First-principles data

Task: estimate the LDA result for BaPbMo2O8 in I-4, no. 82.
Answer: electron effective mass m* 1.19 m0

Q: What does PBEsol give for HfAu2Sn in Fm-3m, no. 225?
A: The E_form is -0.32 eV atom⁻¹.

Experimentally, GeTe (Fm-3m) at ambient pressure has a volume of 27.27 Å³/atom (diffraction).
Q: What does PBEsol give for rhombohedral GeTe (pressure: 3 GPa)?
A: The mean atomic volume is 24.7 Å³/atom.

Task: estimate the PBEsol result for HAlO2 in Pmn21, no. 31 (ε_biax = -1.5% in the (001) plane).
Answer: maximum first-shell bond length around aluminum 1.980 angstrom and strain along the (001) plane normal 0.619 %

In the lab, SiO2 (amorphous) at ambient pressure shows an electron mobility of 20 cm²/(V s) (300 K, lattice mobility). In the lab, SiO2 (amorphous, vitreous) at ambient pressure shows an electron mobility of 20 cm²/(V s) (approximate value).
Q: What does PBEsol on HSE06 bands+SOC give for stishovite (SiO2) (pressure: 2 GPa)?
A: The isotropically averaged electron mobility μe at room temperature is 372.4 cm²/Vs, the μe,ab (300 K) is 338.3 cm²/Vs and the electron mobility along the c axis at room temperature is 440.6 cm²/Vs.

Task: estimate the LDA result for YGaN2 in P-4m2, no. 115 (remark: without LO-TO splitting).
Answer: highest Γ-point phonon frequency 622 cm-1

Q: What does PBEsol give for Zr3TiN4 in Pm-3m?
A: The dimensionless electron–phonon coupling λel-ph is 0.825 and the 300 K electron mean free path is 4.003 nm.

Measurements on GaAs (F-43m) find a band gap of 1.43 eV (zincblende).
Task: estimate the GW (G₀W₀@PBE) result for cubic GaAs.
Answer: computed smallest valence-to-conduction band gap at the same k-point 1.221 eV